Q: What does HSE12s give for a monoclinic SrTiO3(010) slab (P2_1/m, #11) (t_film = 7.7 Å)?
A: The ionization potential is 6.48 eV.
Experiment gives SrTiO3 (cubic perovskite, Pm-3m) an ionisation energy of 7.5 eV ((001) face, photoelectron spectroscopy).

Q: What does DFT-HSE06 give for a tetragonal W2Mo(110) slab (I4/mmm, #139) (t_film = 11.1 Å)?
A: The calculated energy gap is 0.00 eV.

Task: estimate the DFT-HSE06 result for a monoclinic NiTi(100) slab (t_film = 5.6 Å).
Answer: calculated energy gap 0.00 eV
When bulk NiTi (martensite, P21/m) is measured, the band gap is 0 eV (metallic, no gap).

Task: estimate the DFT-HSE06 result for monoclinic In8Ga4B4As15N (Cm, #8).
Answer: calculated energy separation between the highest filled and lowest empty states 0.056 eV

Task: estimate the DD-r2SCANH result for monoclinic Mg2Cd2STe3 (C2, #5).
Answer: calculated max. energy gap near E_F 2.848 eV and calculated energy separation between the highest filled and lowest empty states 2.848 eV

Task: estimate the DFT (LDA) result for Hf substituting for Ta in Ta2V3Rh (P63/mmc) (1 in 12) (remark: doubtful: it includes the strain energy of another functional's geometry).
Answer: substitution energy E_sub -0.19 eV

Task: estimate the DFT-PBEsol result for a tetragonal TbRh2B2C(100) slab (I4/mmm, #139) (t_film = 7.5 Å).
Answer: surface energy γ 2.15 J/m2

Task: estimate the DFT-HSE06 result for a monoclinic CuBiO2(010) slab (C2/m, #12) (t_film = 7.2 Å).
Answer: average nearest-neighbor distance 1.883 angstrom, z_max − z_min of the slab's atomic positions 5.601 angstrom and minimum interatomic distance 1.802 angstrom

Q: What does DFT-PBEsol give for a monoclinic Ga2AlP2Sb(010) slab (Cm, #8) (t_film = 6.0 Å)?
A: The electron affinity χ is 5.05 eV.

Q: What does DFT-HSE06 give for Cs2MgZnTl2F8 (Amm2)?
A: The calculated energy gap is 5.53 eV.

Task: estimate the DFT-r2SCAN result for Ta4RhSn (I422).
Answer: unit-cell parameter a 6.445 angstrom, unit-cell parameter c 5.252 angstrom, D_calc 14.39 g cm⁻³, average nearest-neighbor distance 2.722 angstrom and Sn–neighbour distance averaged over the 10 closest atoms 2.747 angstrom

Q: What does DFT-HSE06 give for a trigonal Mg2In7(0001) slab (P-31m, #162) (t_film = 7.3 Å) (remark: doubtful: the k-mesh, or the interpolation on it, may be too coarse)?
A: The electronic density of states near the Fermi level (within about 0.2 eV) is 0.422 states/eV per atom.

Task: estimate the AM05 result for Sb substituting for P in MgPt5P (P4/mmm) (1 in 4) (remark: doubtful: it includes the strain energy of another functional's geometry).
Answer: substitution energy E_sub 1.83 eV

Task: estimate the HSEsol result for a two-dimensional crystal of trigonal Li2H6PtO6 (P-3, #147) (2 monolayers).
Answer: calculated minimum direct band gap 4.759 eV

Task: estimate the PET-MAD-S 1.6 (machine-learned potential) result for KBaSb (F-43m).
Answer: incompressibility 20 GPa

Q: What does r2SCAN+SOC give for a magnesium substitutional on copper in monoclinic Cu2HgSnS2Te2 (C2, #5) (1 in every 8 substituted)?
A: The electronic density of states near the Fermi level (within about 0.4 eV) is 0.213 states/eV per atom.

Q: What does PET-OMat-S (machine-learned potential) give for orthorhombic Cu4ZnCdPb2Te8 (Amm2, #38)?
A: The v_t (polycrystal) is 1.472 km s⁻¹ and the Debye temperature Θ_D from the average sound velocity is 156.9 K.

Task: estimate the HISS result for a tetragonal LaFeSi3(100) slab (I4mm, #107) (t_film = 6.2 Å).
Answer: calculated energy gap 0.00 eV

Task: estimate the r2SCAN+rVV10 result for an orthorhombic NbCoB2(010) slab (Pnma, #62) (t_film = 7.9 Å).
Answer: surface energy γ 3.68 J/m2

Q: What does r2SCAN+D3(BJ) give for Cu substituting for Cd in MgCdZn2O4 (I-4) (1 in 5)?
A: The calculated max. energy gap near E_F is 0.797 eV and the calculated energy separation between the highest filled and lowest empty states is 0.797 eV.

Q: What does DFT-PBEsol give for a neutral vacancy on the copper sublattice in tetragonal ZrIr2Cu (P4/mmm, #123) (32-atom host supercell, chemical potentials taken from the elemental phases)?
A: The ΔE_f is 2.09 eV.

Task: estimate the mBEEF result for Ba2SbH (P4/nmm).
Answer: m_h* (harmonic average over directions) 0.416 m_e

Task: estimate the DFT-r2SCAN result for a neutral vacancy on the titanium sublattice in monoclinic La2Ti2O7 (C2/m, #12) (33-atom host supercell, chemical potentials taken from the elemental phases).
Answer: ΔE_f 13.83 eV

Task: estimate the PET-OMAD-S (machine-learned potential) result for a tin substitutional on aluminum (site 2 of 3) in orthorhombic Y2AgAl8 (Cmmm, #65) (1 in every 24 substituted).
Answer: substitution energy E_sub 0.01 eV

Task: estimate the DFT-PBEsol result for a neutral interstitial hydrogen atom in orthorhombic MgTa2N4 (Cmcm, #63) (42-atom host supercell, chemical potentials taken from the elemental phases).
Answer: ΔE_f -0.22 eV

Task: estimate the DFT-HSE06 result for a monoclinic Sr2Pt2In(100) slab (C2/c, #15) (t_film = 9.9 Å).
Answer: calculated energy gap 0.00 eV

Task: estimate the DFT-PBEsol result for a neutral vacancy on the niobium sublattice in rhombohedral Nb3W (R-3m, #166) (32-atom supercell).
Answer: electronic density of states near the Fermi level (within about 0.4 eV) 1.044 states/eV per atom

Task: estimate the HSE06@PBE result for the (100) surface of Cd2SeTe (Pmn21) (8.9 Å film).
Answer: calculated energy gap 2.07 eV

Task: estimate the PET-MAD-S 1.6 (machine-learned potential) result for a trigonal YPd2ZnGa2(10-10) slab (P-3m1, #164) (t_film = 11.0 Å).
Answer: surface energy γ 1.56 J/m2

Task: estimate the DFT-HSE06 result for a film with its surfaces parallel to the (11-20) planes of BaSr2Cu (thickness ≈ 9 Å, indices referred to the ordered cell, Ca substituted for the outermost Ba).
Answer: E_vac − E_F 2.62 eV

Q: What does DFT-r2SCAN give for a tetragonal Ag2HgSiSe4(100) slab (I-42m, #121) (t_film = 8.8 Å)?
A: The electron affinity χ is 5.35 eV.

Q: What does DFT-HSE06 give for Pb3SnSe4 (I4/mmm)?
A: The calculated max. energy gap near E_F is 0.213 eV and the calculated energy separation between the highest filled and lowest empty states is 0.213 eV.